When In2AsBi (space group I-42d) is calculated with SevenNet-0 (machine-learned potential), the C44 is 11.65 GPa, the νH is 0.369, the longitudinal sound speed in the polycrystalline material is 2.818 km s⁻¹, the isotropic aggregate VS is 1.284 km s⁻¹ and the θD from the mean sound velocity is 132.2 K. When ordered Fe3Ga0.5In0.5 (space group P4/mmm) is calculated with PET-OMat-S (machine-learned potential), the C44 is 100.1 GPa and the νH is 0.311. We ran PET-OMat-S (machine-learned potential) on AlLa2Li3Pb4 (space group P-4m2) and found that its C44 is 24.52 GPa, its νH is 0.265, its longitudinal sound speed in the polycrystalline material is 3.121 km s⁻¹, its isotropic aggregate VS is 1.764 km s⁻¹ and its θD from the mean sound velocity is 200.0 K. We ran PBEsol on Cu2MgY (space group Fm-3m) and found that its C44 is 25.31 GPa, its νH is 0.355, its longitudinal sound speed in the polycrystalline material is 4.433 km s⁻¹, its isotropic aggregate VS is 2.101 km s⁻¹ and its θD from the mean sound velocity is 270.4 K. When iron monosulfide (FeS) (space group P-6m2) (constrained to the TiS lattice) is calculated with PET-OMat-S (machine-learned potential), the C44 is 30.60 GPa, the νH is 0.027, the longitudinal sound speed in the polycrystalline material is 4.197 km s⁻¹, the isotropic aggregate VS is 2.926 km s⁻¹ and the θD from the mean sound velocity is 384.6 K. Measurements on unstrained FeS (tetragonal anti-PbO type, P4/nmm) find a Debye temperature of 257 K (single crystal, calorimetric, relaxation calorimetry). We ran SevenNet-0 (machine-learned potential) on Ge6SnSSe6 (space group R3m) and found that its C44 is 3.55 GPa, its νH is 0.400, its longitudinal sound speed in the polycrystalline material is 2.632 km s⁻¹, its isotropic aggregate VS is 1.073 km s⁻¹ and its θD from the mean sound velocity is 123.2 K. When BiLuO4 (space group I41/amd) is calculated with HSE06 (remark: doubtful: the cell is unstable against strain in DFT), the C44 is 52.80 GPa, the νH is 0.383, the longitudinal sound speed in the polycrystalline material is 4.542 km s⁻¹, the isotropic aggregate VS is 1.981 km s⁻¹ and the θD from the mean sound velocity is 269.7 K. We ran PET-OMat-S (machine-learned potential) on Pt7Ta (space group I4/mmm) and found that its C44 is 93.89 GPa, its νH is 0.361, its longitudinal sound speed in the polycrystalline material is 4.099 km s⁻¹, its isotropic aggregate VS is 1.909 km s⁻¹ and its θD from the mean sound velocity is 255.1 K. When Mn2FeCoN4 (space group I-4) is calculated with SevenNet-0 (machine-learned potential), the C44 is 23.27 GPa, the νH is 0.452, the longitudinal sound speed in the polycrystalline material is 6.776 km s⁻¹, the isotropic aggregate VS is 2.003 km s⁻¹ and the θD from the mean sound velocity is 318.6 K. We ran PET-OMat-S (machine-learned potential) on CaIn2Pt4Sn (space group R-3m) (remark: doubtful: it relaxed to a cell whose proportions differ from the given one's by over 8%) and found that its C44 is 18.66 GPa, its νH is 0.404, its longitudinal sound speed in the polycrystalline material is 2.855 km s⁻¹, its isotropic aggregate VS is 1.144 km s⁻¹ and its θD from the mean sound velocity is 142.9 K. We ran MACE-MPA-0 (machine-learned potential) on Ba2FePbO6 (space group P4/mmm) and found that its C44 is 53.67 GPa, its νH is 0.267, its longitudinal sound speed in the polycrystalline material is 5.061 km s⁻¹, its isotropic aggregate VS is 2.856 km s⁻¹ and its θD from the mean sound velocity is 385.4 K. We ran SevenNet-l3i5 (machine-learned potential) on MoNi5 (space group P-62m) and found that its C44 is 44.03 GPa, its νH is 0.377, its longitudinal sound speed in the polycrystalline material is 5.639 km s⁻¹, its isotropic aggregate VS is 2.508 km s⁻¹ and its θD from the mean sound velocity is 373.3 K. When chalcopyrite cadmium germanium diarsenide is calculated with PBEsol, the C44 is 38.25 GPa, the νH is 0.296, the longitudinal sound speed in the polycrystalline material is 4.217 km s⁻¹, the isotropic aggregate VS is 2.271 km s⁻¹ and the θD from the mean sound velocity is 258.2 K. Measurements on it find a C44 of 42.1 GPa (tetragonal, single crystal, 298 K), a Poisson's ratio of 0.315, a longitudinal speed of sound of 3.78 km/s and a Debye temperature of 241 K (chalcopyrite, calorimetric, 0 K value, low-temperature specific heat). We ran PET-OMat-S (machine-learned potential) on AuNi3Sn2 (space group P6/mmm) and found that its C44 is 55.27 GPa, its νH is 0.321, its longitudinal sound speed in the polycrystalline material is 4.383 km s⁻¹, its isotropic aggregate VS is 2.251 km s⁻¹ and its θD from the mean sound velocity is 291.5 K. When Ru3Ni2Cu (space group P4mm) is calculated with PET-OMat-S (machine-learned potential), the C44 is 148.8 GPa, the νH is 0.292, the longitudinal sound speed in the polycrystalline material is 5.809 km s⁻¹, the isotropic aggregate VS is 3.150 km s⁻¹ and the θD from the mean sound velocity is 449.6 K. When Bi2GeN (space group P63/mmc) is calculated with MACE-MPA-0 (machine-learned potential), the C44 is 25.92 GPa, the νH is 0.394, the longitudinal sound speed in the polycrystalline material is 3.294 km s⁻¹, the isotropic aggregate VS is 1.376 km s⁻¹ and the θD from the mean sound velocity is 165.2 K. We ran MACE-MPA-0 (machine-learned potential) on ScHgIn2 (space group P4/mmm) and found that its C44 is 30.76 GPa, its νH is 0.318, its longitudinal sound speed in the polycrystalline material is 3.257 km s⁻¹, its isotropic aggregate VS is 1.682 km s⁻¹ and its θD from the mean sound velocity is 197.6 K. We ran SevenNet-0 (machine-learned potential) on IrKTe2 (space group P-3m1) and found that its C44 is 12.60 GPa, its νH is 0.355, its longitudinal sound speed in the polycrystalline material is 2.941 km s⁻¹, its isotropic aggregate VS is 1.395 km s⁻¹ and its θD from the mean sound velocity is 151.5 K. When Ca3Au2AgAl3 (space group P-62m) is calculated with PET-OMAD-S (machine-learned potential), the C44 is 36.81 GPa, the νH is 0.305, the longitudinal sound speed in the polycrystalline material is 4.113 km s⁻¹, the isotropic aggregate VS is 2.177 km s⁻¹ and the θD from the mean sound velocity is 262.9 K. When CO2 (space group P42/mnm) is calculated with MACE-MPA-0+D3(BJ) (machine-learned potential) (remark: doubtful: it relaxed to a cell whose proportions differ from the given one's by over 8%), the C44 is 2.07 GPa and the νH is 0.342. In experiments on CO2 (Pa-3), the Poisson's ratio is 0.26 (80 K). When F6TlU (space group R-3) is calculated with LDA+U (remark: doubtful), the C44 is 4.78 GPa, the νH is 0.326, the longitudinal sound speed in the polycrystalline material is 2.380 km s⁻¹, the isotropic aggregate VS is 1.208 km s⁻¹ and the θD from the mean sound velocity is 161.8 K. When Ba2H2Se (space group I4/mmm) is calculated with PET-MAD-S 1.6 (machine-learned potential), the C44 is 14.91 GPa, the νH is 0.255, the longitudinal sound speed in the polycrystalline material is 3.563 km s⁻¹, the isotropic aggregate VS is 2.044 km s⁻¹ and the θD from the mean sound velocity is 233.9 K. When C5Si3Ti2 (space group I-4m2) is calculated with MACE-MPA-0 (machine-learned potential), the C44 is 77.91 GPa, the νH is 0.323, the longitudinal sound speed in the polycrystalline material is 8.757 km s⁻¹, the isotropic aggregate VS is 4.474 km s⁻¹ and the θD from the mean sound velocity is 659.6 K. When AlCoCuMn (space group F-43m) is calculated with HSE06, the C44 is 114.9 GPa, the maximum local spin moment is 4.135 Bohr magnetons, the νH is 0.239, the longitudinal sound speed in the polycrystalline material is 5.779 km s⁻¹, the isotropic aggregate VS is 3.385 km s⁻¹ and the θD from the mean sound velocity is 472.0 K. When Ag2NiW3 (space group P4/mmm) is calculated with PET-OMat-S (machine-learned potential), the C44 is 101.5 GPa, the νH is 0.389, the longitudinal sound speed in the polycrystalline material is 4.198 km s⁻¹, the isotropic aggregate VS is 1.787 km s⁻¹ and the θD from the mean sound velocity is 241.4 K. When Pd2YZn3 (space group P6/mmm) is calculated with PET-OMAD-S (machine-learned potential), the C44 is 49.49 GPa, the νH is 0.313, the longitudinal sound speed in the polycrystalline material is 4.674 km s⁻¹, the isotropic aggregate VS is 2.439 km s⁻¹ and the θD from the mean sound velocity is 319.1 K. When SnBi2ZrO6 (space group R3) is calculated with MACE-MPA-0+D3(BJ) (machine-learned potential), the C44 is 15.07 GPa, the νH is 0.425, the longitudinal sound speed in the polycrystalline material is 3.340 km s⁻¹, the isotropic aggregate VS is 1.207 km s⁻¹ and the θD from the mean sound velocity is 163.5 K. When Br4MnRb2 (space group I4/mmm) is calculated with MACE-MPA-0 (machine-learned potential) (remark: not the ground state), the C44 is 6.52 GPa, the νH is 0.294, the longitudinal sound speed in the polycrystalline material is 2.746 km s⁻¹, the isotropic aggregate VS is 1.483 km s⁻¹ and the θD from the mean sound velocity is 148.8 K. We ran PET-OMat-S (machine-learned potential) on Ti6RuTeSe (space group P-6) and found that its C44 is 52.79 GPa, its νH is 0.346, its longitudinal sound speed in the polycrystalline material is 5.313 km s⁻¹, its isotropic aggregate VS is 2.576 km s⁻¹ and its θD from the mean sound velocity is 334.6 K. When Sr (space group Im-3m) is calculated with PBEsol+D3(BJ), the C44 is 17.26 GPa and the νH is 0.250. Experiment gives Sr (fcc, Fm-3m) a Poisson's ratio of 0.28 (polycrystal). When NZn (space group F-43m) is calculated with vdW-DF3-opt2, the C44 is 44.66 GPa and the νH is 0.426. When RbNa5As2 (space group P3m1) is calculated with PBEsol, the C44 is 8.51 GPa, the νH is 0.255, the longitudinal sound speed in the polycrystalline material is 3.400 km s⁻¹, the isotropic aggregate VS is 1.950 km s⁻¹ and the θD from the mean sound velocity is 212.0 K.